First-principles data

Task: estimate the DFT-HSE06 result for BeF₂ [#36].
Answer: calculated E_gap 11.0 eV

Q: What does DFT-HSE06 give for YMg₅Al₉C₁₀ [#1]?
A: The calculated E_gap is 2.3 eV.

Q: What does DFT-HSE06 give for HgZn₂Se₃ [#36]?
A: The calculated E_gap is 1.4 eV.

Q: What does DFT-HSE06 give for Rb₂ZrAs₂ [#72]?
A: The calculated E_gap is 1.2 eV.

Q: What does DFT-HSE06 give for HfO₂ [#60]?
A: The calculated E_gap is 6.4 eV.
In experiments on HfO2 (phase not stated), the band gap is 6.0 eV (gate oxide).

Q: What does DFT-HSE06 give for La₃AgIn₂S₈ [#122]?
A: The calculated E_gap is 3.0 eV.

Q: What does DFT-r2SCAN give for Ta₂W₃Sn₂ [#139]?
A: The calculated E_gap is 0.0 eV.

Q: What does DFT-HSE06 give for Cu₃In₃Se₂S₄ [#115]?
A: The calculated E_gap is 0.9 eV.

Task: estimate the r2SCAN+rVV10 result for Hf2BBi [P63/mmc].
Answer: calculated E_gap 0.0 eV

Q: What does DFT-r2SCAN give for InGaPb₂ [#129]?
A: The calculated E_gap is 0.0 eV.

Q: What does DFT-HSE06 give for MgAlNOF₆ [#46]?
A: The calculated E_gap is 4.4 eV.

Task: estimate the DFT-HSE06 result for Ca₃SiO [#62].
Answer: calculated E_gap 0.6 eV
When Ca3SiO (Pnma) is measured, the band gap is 0.87 eV (powder, diffuse reflectance).

Task: estimate the DFT-HSE06 result for W₇MoTe₁₆ [#6].
Answer: calculated E_gap 0.0 eV

Q: What does r2SCAN0 give for Ba₂Hg(BO₃)₂ [#12]?
A: The calculated E_gap is 4.7 eV.

Q: What does DFT-HSE06 give for K(BF₄)Xe₂ [#82]?
A: The calculated E_gap is 7.8 eV.

Task: estimate the DFT-HSE06 result for Ag₃Sn₄SiP₆ [#121].
Answer: calculated E_gap 0.7 eV